Calculated properties

[r2SCAN meta-GGA] KRbTiCl5 (Pmmm), 1 + 1 superlattice: heat of formation = -2.09 eV/atom
[DFT (PBEsol)] tetragonal CdAt2 (I-42d, no. 122): mean atomic volume = 42.9 A^3/atom
[DFT (PBEsol)] tetragonal Nb2Pd (I4/mcm, no. 140): reflectance R at λ = 589 nm = 64.55 %, refractive index at a wavelength of 589 nm = 3.273, refractive index at a wavelength of 193 nm = 1.156, extinction coefficient at 193 nm = 2.217
[SevenNet-0 (machine-learned potential)] cubic HfPtCo4 (F-43m, no. 216): Hill-averaged Poisson ratio = 0.388, longitudinal sound velocity vl (polycrystalline) = 4.580 km/s, polycrystalline transverse sound velocity = 1.958 km/s, Debye characteristic temperature from elastic data = 279.8 K
[DFT (PBEsol)] rhombohedral ordered Al0.5Ga0.5N (R3m, no. 160), superlattice, 2/2 stacking: Debye characteristic temperature from elastic data = 725.9 K
[r2SCAN+rVV10] rhombohedral TiNi4 (R-3m, no. 166): calculated E_gap = 0.00 eV
[PET-OMat-S (machine-learned potential)] tetragonal RuIrNi4Al2C (P4mm, no. 99), superlattice, 1/1 stacking: Debye characteristic temperature from elastic data = 436.7 K
[rMS-RPBEl] orthorhombic ordered Sn3Te0.5Se0.5 (Pmmm, no. 47), superlattice, 1/1 stacking: mean atomic volume = 28.7 A^3/atom
[vdW-DF-cx] rhombohedral Zr3Ta3Ir2 (R32, no. 155): mean density of states in a window of roughly ±0.4 eV centred on EF = 0.824 states/eV per atom
[DFT-LDA] Sc3Cu2 (P-3m1) (remark: doubtful: it includes the strain energy of another functional's geometry): heat of formation = -0.07 eV/atom
[HSE06 hybrid DFT] orthorhombic Zr3GaN (Cmcm, no. 63) (remark: doubtful: it includes the strain energy of another functional's geometry): heat of formation = -1.19 eV/atom
[TPSS] monoclinic ThSnS3 (P21/m, no. 11) (remark: doubtful: it includes the strain energy of another functional's geometry): heat of formation = -1.41 eV/atom
[HSE06 hybrid DFT] trigonal AlAg (P-3m1, no. 164), superlattice, 2/2 stacking: mean atomic volume = 17.0 A^3/atom [expt.: AlAg (R-3m): volume 17.18 Å³/atom (diffraction)]
[r2SCAN meta-GGA] orthorhombic VMnCr (Cmmm, no. 65), superlattice, 1/1 stacking: mean atomic volume = 11.5 A^3/atom
[DFT-LDA] 6R-TaS2: mean density of states in a window of roughly ±0.4 eV centred on EF = 0.496 states/eV per atom
[HSE06 hybrid DFT] cubic Ti3Ge (Pm-3n, no. 223): mean density of states in a window of roughly ±0.4 eV centred on EF = 0.973 states/eV per atom
[DFT (PBEsol)] MgAsP (C222), 2 + 2 superlattice: heat of formation = -0.33 eV/atom
[SOGGA] tetragonal FeCo2Pt2Pd3 (I4mm, no. 107), superlattice, 1/1 stacking: total magnetic moment per atom = 1.01 μB per atom
[HSE06 hybrid DFT] beta-CuCNS (P63mc, no. 186): cell parameter a = 3.888 angstrom, lattice parameter c = 10.94 angstrom, crystal density = 2.820 g/cc, average distance from each atom to its closest neighbor = 1.476 angstrom, ⟨dNN⟩ for S = 1.656 angstrom [expt.: a = 3.85, c = 10.938 Å; CuCNS (phase not stated): density 2.85 g/cm³ (described as amorphous powder)]
[rVV10] trigonal ordered Ta0.5Nb0.5Te2 (P3m1, no. 156), superlattice, 4/4 stacking: mean atomic volume = 27.9 A^3/atom
[HSE06 hybrid DFT] MgY3C (Pm-3m) (remark: doubtful: it includes the strain energy of another functional's geometry): heat of formation = -0.32 eV/atom
[DFT-LDA] orthorhombic ZrGe (Pnma, no. 62): mean density of states in a window of roughly ±0.4 eV centred on EF = 0.332 states/eV per atom
[r2SCAN-L] hexagonal MoP (P63/mmc, no. 194): heat of formation = -0.58 eV/atom
[r2SCAN meta-GGA] Y4CdPdAg2 (P4/nmm), 2 + 2 superlattice: mean atomic volume = 23.7 A^3/atom